First-principles data

Compound, Space group, System, Method, Remark, Result, experiment
orthorhombic MoW, "Cmmm, no. 65", +1.6% uniaxial strain parallel to [001], PET-OMat-S (machine-learned potential), -, elastic strain energy 3.951 meV atom⁻¹; uniaxial normal stress (compression negative) 4.984 GPa, -
SnSi4Ge5, R3m, -2% biaxial strain in the (0001) plane, PBEsol, -, lattice strain Δd/d_0 of the (0001) planes 0.984 %, -
tetragonal MoO₉W₂, "P4/mmm, no. 123", -, r²SCAN, -, unit cell dimension a 3.803 angstrom; length of lattice vector c 11.41 angstrom; mass per unit volume 6.114 g/cm^3; mean nearest-neighbor separation 1.900 angstrom; minimum first-shell distance around W 1.902 angstrom; maximum first-shell W–neighbour separation r_max 1.905 angstrom, -
rhombohedral C₄Nb₃Zr, "R-3m, no. 166", -, r²SCAN, -, formation enthalpy -0.80 eV/atom, -
rhombohedral Al₂FeO₆Ru, "R3, no. 146", -, WC, -, highest spin moment of any atom 3.329 μB, -
MnFe2, Cmmm, "+1.5% biaxial strain in the (001) plane, other dimensions held", LDA, -, magnetic moment 1.69 μB per atom, -
trigonal S₃SeSn₂, "P3m1, no. 156", (0001) plane strained biaxially by +1%, PBE+D3(BJ), -, unit cell dimension a 3.746 angstrom; length of lattice vector c 23.31 angstrom; mass per unit volume 4.838 g/cm^3; mean nearest-neighbor separation 2.629 angstrom; minimum first-shell distance around S 2.603 angstrom; maximum first-shell S–neighbour separation r_max 2.608 angstrom, -
hexagonal Cd₄HgSe₅, "P6₃mc, no. 186", -, LDA, -, formation enthalpy -0.46 eV/atom, -
monoclinic AlGaO₆Sc₂, "Cm, no. 8", -1.5% uniaxial strain parallel to [100], PBEsol, -, maximum first-shell Al–neighbour separation r_max 2.000 angstrom; average strain perpendicular to the loading direction 0.434 %, -
tetragonal CaHf₂O₆Sr, "P4/mmm, no. 123", -, MACE-MPA-0 (machine-learned potential), -, modulus of rigidity (Hill average) 89.05 GPa; VRH-averaged elastic modulus E 226.9 GPa; single-crystal elastic constant C11 339.8 GPa; single-crystal elastic constant C12 81.90 GPa; single-crystal elastic constant C13 80.09 GPa; single-crystal elastic constant C33 341.8 GPa, -
orthorhombic MoS₈W₃, "Imm2, no. 44", (010) plane strained biaxially by -3%, r2SCAN+rVV10, -, volume per atom 17.2 Å³ per atom, -
ZrSi2O6, C222, +1% uniaxial strain along [100], HSE06@PBE, -, theoretical E_g 6.73 eV, -
rhombohedral GaO₃Sc, "R3c, no. 161", -, PBEsol, -, volume per atom 10.7 Å³ per atom, -
S₂W, -, two-dimensional crystal, LAK, -, EA 4.03 eV, -
FePd, Pm-3m, -, PBE, not the ground state; without LO-TO splitting, highest-frequency Γ mode without LO–TO splitting 170 cm^-1, -
dolomite-type BaB2TiO6, R-3, -, MACE-MPA-0 (machine-learned potential), -, volume per atom 12.4 Å³ per atom, volume = 11.92 Å³/atom (diffraction)
tetragonal AlCuTi₂, "P4mm, no. 99", -, EAM (force field), -, single-crystal elastic constant C44 50.79 GPa; ν_VRH 0.340; longitudinal wave speed c_L in a polycrystal 4.551 km s⁻¹; S-wave velocity of the polycrystalline material 2.242 km s⁻¹; θ_D from elastic constants 296.7 K, -
tetragonal LaO₂TeTi, "P4/mmm, no. 123", -, MACE-MPA-0 (machine-learned potential), without LO-TO splitting, highest-frequency Γ mode without LO–TO splitting 319 cm^-1, -
cubic GeO₆OsSr₂, "Fm-3m, no. 225", -, MACE-MPA-0 (machine-learned potential), -, modulus of rigidity (Hill average) 77.84 GPa; VRH-averaged elastic modulus E 200.5 GPa; single-crystal elastic constant C11 256.9 GPa; single-crystal elastic constant C12 108.2 GPa; single-crystal elastic constant C44 80.24 GPa; ν_VRH 0.288, -
monoclinic PdSi₄Ti₃, "Pm, no. 6", (001) plane strained biaxially by -2%, PBEsol, -, N(E) within ~0.2 eV of E_F 0.669 states/eV per atom; elastic strain energy 6.794 meV atom⁻¹; direction-averaged in-plane stress σ_ip (positive for tension) -3.716 GPa, -
tetragonal Mo₂TaTi, "P4/mmm, no. 123", -, PBEsol, -, N(E) within ~0.2 eV of E_F 1.272 states/eV per atom; ⟨v_F⟩ 4.388 10⁵ m/s, -
trigonal Hf₂NbO₆, "P-3m1, no. 164", +1.5% uniaxial strain parallel to [1-100], PBEsol, -, volume per atom 10.4 Å³ per atom, -
cubic Ba₂FeO₆Zr, "Fm-3m, no. 225", -, r²SCAN, doubtful: it includes the strain energy of another functional's geometry, formation enthalpy -2.90 eV/atom, -
monoclinic AsGa₄PSb₂, "Pm, no. 6", -, PBE, -, formation enthalpy -0.24 eV/atom, -